We ran r2SCAN-L on LaNi3PtGa6 (Amm2) (remark: doubtful: it includes the strain energy of another functional's geometry) and found that its enthalpy of formation is -0.5 eV atom⁻¹. When AlTaHf (P6₃/mmc) is calculated with vdW-DF, the bulk modulus B0 is 140 GPa. When Ba2FeF6 (I4/mmm) (spins alternating (110) planes) is calculated with GGA-PBEsol, the magnetic moment is 0.0 μB/atom. When LaOsAl4 (Pmma) is calculated with r2SCAN+rVV10, the electronic DOS in a window of about ±0.4 eV centered on the Fermi energy is 0.386 states/eV per atom. We ran vdW-DF2 on RhIr₂S₈ (P1̄) and found that its V/N is 19 Å³/atom. We ran GGA-PBEsol on Co₄WHf₅ (P4/mmm) and found that its enthalpy of formation is -0.3 eV atom⁻¹. When ZrTi₃O (Pm3̄m) is calculated with r²SCAN, the bulk modulus B0 is 145 GPa. When unstrained AgAlO2 (P63/mmc) is measured, the volume is 11.09 Å³/atom (diffraction). We ran MACE-MPA-0 (machine-learned potential) on delafossite silver aluminum oxide (R3̄m) (under uniaxial strain of -0.8% in the [11̄00] direction) and found that its V/N is 11 Å³/atom.